{"formula": "rock-salt ZrC", "sg": "Fm-3m", "measured": "bulk modulus = 206 GPa (298 K)", "xc": "rVV10", "bulk modulus [GPa]": 216}
{"formula": "B2 MgAu", "sg": "Pm-3m", "xc": "PW91", "bulk modulus [GPa]": 99}
{"formula": "Ge2Si", "sg": "P3m1", "xc": "PET-OMat-S (machine-learned potential)", "bulk modulus [GPa]": 67}
{"formula": "CdHg2ZnTe4", "sg": "Pmm2", "xc": "SevenNet-0 (machine-learned potential)", "bulk modulus [GPa]": 36}
{"formula": "InAuCu", "sg": "Imma", "xc": "PET-MAD-S 1.6 (machine-learned potential)", "bulk modulus [GPa]": 88}
{"formula": "Mn2IrPd", "sg": "P4/mmm", "xc": "PET-OMat-S (machine-learned potential)", "remark": "not the ground state", "bulk modulus [GPa]": 138}
{"formula": "TaVTe2", "sg": "R-3m", "xc": "SevenNet-l3i5 (machine-learned potential)", "remark": "doubtful: it relaxed to a cell whose proportions differ from the given one's by over 8%", "bulk modulus [GPa]": 98}
{"formula": "wurtzite BeTe", "sg": "P63mc", "measured": "BeTe (zinc blende (B3), F-43m): bulk modulus = 66.8 GPa (powder, 300 K)", "xc": "GFN1-xTB (tight binding)", "bulk modulus [GPa]": 88}
{"formula": "Sn5Ge7", "sg": "P3", "xc": "PET-OMat-S (machine-learned potential)", "bulk modulus [GPa]": 47}
{"formula": "ordered Cd0.5Zn0.5Se", "sg": "P3m1", "xc": "PBE+D3", "bulk modulus [GPa]": 55}
{"formula": "Cd2Sn2STe3", "sg": "Pmmm", "xc": "PET-MAD-S 1.6 (machine-learned potential)", "bulk modulus [GPa]": 49}
{"formula": "ordered Ta0.5Nb0.5N", "sg": "P-6m2", "xc": "PET-OMat-S (machine-learned potential)", "bulk modulus [GPa]": 298}